We ran DFT-HSE06 on PbCu2Sc2O5 in P21/m and found that its calculated band gap E_g is 2.3 eV.
We ran DFT-HSE06 on SrPb4S5 in R-3m, no. 166 and found that its calculated band gap E_g is 1.3 eV.
When vacancy-ordered double perovskite cesium hexabromozirconate is calculated with r2SCAN+rVV10, the calculated band gap E_g is 3.1 eV. Experimentally, Cs2ZrBr6 (Fm-3m) has an optical gap of 3.76 eV (nanostructure, UV-visible absorption onset).
We ran DFT-r2SCAN on NaLi4Pt2Bi2 in P3m1, no. 156 and found that its calculated band gap E_g is 0.0 eV.
We ran r2SCAN+U on Fe3O2F5 in P-1, no. 2 and found that its calculated band gap E_g is 2.1 eV.
When Pd4Sn7Bi in C2/c, no. 15 is calculated with DFT-r2SCAN, the calculated band gap E_g is 0.0 eV.
We ran DFT-HSE06 on Li2TiO3 (lithium metatitanate) in C2/m, no. 12 and found that its calculated band gap E_g is 4.8 eV.
We ran DFT-r2SCAN on Li2Cu2O3 in C2/c and found that its calculated band gap E_g is 0.9 eV.
When YNb4Mn2Fe6 in P6/mmm, no. 191 is calculated with DFT-r2SCAN, the calculated band gap E_g is 0.0 eV.
We ran DFT-HSE06 on KRe3O2N4 in Cm and found that its calculated band gap E_g is 1.8 eV.
We ran r2SCAN+rVV10 on Zn3Te2I2 in Fmm2 and found that its calculated band gap E_g is 2.0 eV.
When Ba4Ta2O9 in P-3m1 is calculated with DFT-HSE06, the calculated band gap E_g is 4.9 eV.
We ran DFT-HSE06 on BaSc2OF6 in Cmcm, no. 63 and found that its calculated band gap E_g is 6.9 eV.
When Tl2SeS in Fmmm, no. 69 is calculated with DFT-HSE06, the calculated band gap E_g is 0.7 eV.
We ran DFT-HSE06 on GeAsTe in P-3m1, no. 164 and found that its calculated band gap E_g is 0.0 eV.
We ran DFT-r2SCAN on Cs2AgCuO2 in P21/c, no. 14 and found that its calculated band gap E_g is 1.5 eV.
When LaPtAl in Pnma, no. 62 is calculated with DFT-HSE06, the calculated band gap E_g is 0.0 eV.
We ran r2SCAN+rVV10 on PtClF in P21, no. 4 and found that its calculated band gap E_g is 1.3 eV.
When BaPtS in Pnma, no. 62 is calculated with DFT-PBE, the calculated band gap E_g is 0.3 eV.
We ran GW (G0W0@r2SCAN) on ZnSO4 (zinc(II) sulfate) in Pnma, no. 62 and found that its calculated band gap E_g is 7.5 eV.
We ran DFT-HSE06 on BaSrCe2O6 in Pmn21, no. 31 and found that its calculated band gap E_g is 4.2 eV.
When AuTe2Br in Cmcm, no. 63 is calculated with DFT-HSE06, the calculated band gap E_g is 0.2 eV.
When I3Cl in P-1, no. 2 is calculated with DFT-HSE06, the calculated band gap E_g is 1.9 eV.
When Sm2Mg3Os in P4/mmm, no. 123 is calculated with DFT-PBEsol (remark: 4f levels left out), the calculated band gap E_g is 0.0 eV.